DFT results

Crystal, Space group, Case, Functional, Computed energy gap [eV], expt.
Mg2CdZnSe4, I-42m, on the lattice of Mg2CdZnS4, DFT-HSE06, 3.21, -
BaSr2CoSi2O8, #164, -, PBEsol+U, 2.46, -
Ca2Ni3Au intermetallic, #166, -, r²SCAN+rVV10, 0.00, -
ZnSnO3, Amm2, on the lattice of ZnGeO3, PBE0+SOC, 2.97, ZnSnO3 (phase not stated): band gap 3.5 eV (1e+20 carriers per cm³)
LiBeP (lithium beryllium phosphide), #129, "+1.5% uniaxial strain along [001], other dimensions held", GW (G₀W₀@PBE), 2.01, -
W2Nb, Cmmm, on the lattice of W2Re, DFT-HSE06, 0.00, -
rhombohedral BaTiO3, R3m, at 16 GPa, GW (G₀W₀@PBE), 3.36, "BaTiO3 (perovskite, P4mm) at ambient pressure: band gap 3.3 eV (approximate)"
GaAl4P5 (gallium aluminum phosphide), #82, "+1% biaxial strain in the (110) plane, other dimensions held", AM05, 1.49, -
Co9Al2Ga, Immm, -, DFT-PBEsol, 0.00, -
PbTi2O5 (lead titanium oxide), #59, at 6 GPa, TASK, 2.60, -
Fr2BaSrF6 (francium barium strontium fluoride), #225, -2% biaxial strain in the (111) plane, HISS, 8.34, -
RuCu7 intermetallic, #123, -, HSE12, 0.00, -
HfSeH2, #160, -, PBEsol0, 1.66, -
InAl4P3As2, #44, "-3.6% biaxial strain in the (001) plane, other dimensions held", DFT-HSE06, 1.90, -
wurtzite InN, P63mc, +5.4% shear strain between [1-100] and [11-20], DFT-HSE06, 0.56, "unstrained InN (wurtzite, P63mc): band gap 0.7 eV (298 K, approximate)"
TiPtO4 (titanium platinum oxide), #109, -, DFT-HSE06, 2.33, -
Ca2BiSbO6, R3, -, DFT-PBEsol, 2.44, -
Cd2Zn3S4Se, #119, on the lattice of Mg2Zn3S4Se, DFT-HSE06, 2.45, -
NaCaCdSb, F-43m, -, DFT (LDA), 0.25, -
InGa2 intermetallic, #166, -, HSE12s, 0.00, -
SnSi7C8, #115, -, DFT-HSE06, 1.92, -
Ti2PtS4Se2, #156, -, optB88-vdW, 0.00, -
KTlO2, R3m, -, DD-RSH-CAM, 2.97, -
Li3TaO4, C2/m, +1% biaxial strain in the (001) plane, mBJ, 4.06, "unstrained Li3TaO4 (alloy, Fm-3m): band gap 4.65 eV"